We ran HSEsol on Ti2PbO6 (space group P-31m) and found that its volume is 11.0 Å³ per atom.
When Sn3Ca4Te7 (space group R-3m) is calculated with r²SCAN+rVV10, the volume is 32.3 Å³ per atom.
When Cu3Mg2SbO6 (space group C2/m) is calculated with r²SCAN+rVV10, the volume is 11.7 Å³ per atom.
When VSr2O4Cl (space group Pbcm) is calculated with r2SCAN, the volume is 17.7 Å³ per atom.
We ran r²SCAN+U+rVV10 on Cu12Al13Ge3O32H (space group Pm) and found that its volume is 9.9 Å³ per atom.
We ran vdW-DF-cx on hexagonal gallium(II) sulfide and found that its volume is 21.6 Å³ per atom. Experimentally, it has a volume of 21.57 Å³/atom (diffraction).
When Mo2Sc2MgBa5O15 (space group P63/mmc) is calculated with HSE06, the volume is 13.8 Å³ per atom.
When Au2SrF8 (space group P2/c) is calculated with r²SCAN+rVV10, the volume is 15.1 Å³ per atom.
When Zn2AsCl (space group Pbam) is calculated with r²SCAN+rVV10, the volume is 22.3 Å³ per atom.
When GdCrO4 (space group I41/amd) is calculated with r2SCAN, the volume is 13.6 Å³ per atom. Experimentally, it has a volume of 13.66 Å³/atom (diffraction).
When Cd4PoTe3 (space group I-42m) is calculated with r²SCAN+rVV10, the volume is 35.3 Å³ per atom.
We ran r2SCAN on Pt2Ni2As5 (space group P-6m2) and found that its volume is 17.1 Å³ per atom.
When W2Ta2Sc3CsO16 (space group P2/c) is calculated with HSE06, the volume is 12.9 Å³ per atom.
When Hf7Mg4N12 (space group C2) is calculated with HSE06, the volume is 11.7 Å³ per atom.
We ran r²SCAN+rVV10 on Sc2ZnSe4 (space group P63mc) and found that its volume is 23.5 Å³ per atom.
When TiMoTe (space group P4/nmm) is calculated with rev-vdW-DF2, the volume is 19.9 Å³ per atom.